DFT results

compound	symmetry	system	theory	remark	result	measured
Zr3TiV2Ge4	Amm2	-	rev-vdW-DF2	-	density of states N(E) averaged over approximately E_F ± 0.2 eV 0.629 states/eV per atom	-
chalcopyrite silver aluminum diselenide	-	-0.5% uniaxial strain along [001]	r²SCAN	-	theoretical lowest direct bandgap 1.781 eV	unstrained AgAlSe2 (I-42d): band gap 2.5 eV
TaNb2Ni2Al7	Cm	at 8 GPa	SCAN	-	density of states N(E) averaged over approximately E_F ± 0.4 eV 0.548 states/eV per atom	-
HfTi4Te10	P-3m1	-	r2SCAN+rVV10	-	density of states N(E) averaged over approximately E_F ± 0.4 eV 0.446 states/eV per atom	-
IrInF6	R-3m	-	PBEsol	doubtful	volume per atom 20 Å^3/atom	-
Ga4Al3N3As4	Imm2	-	r²SCAN	-	theoretical lowest direct bandgap 0.334 eV	-
Ti5Mo4Ir	P4/mmm	-	LDA	-	density of states N(E) averaged over approximately E_F ± 0.2 eV 1.230 states/eV per atom	-
CaLa2RhO6	R-3	-0.75% biaxial strain in the (0001) plane	PBEsol+DMFT	-	largest persistent d-electron local moment in the paramagnet 0.809 μ_B; maximum instantaneous local moment of a d shell 1.403 μ_B	-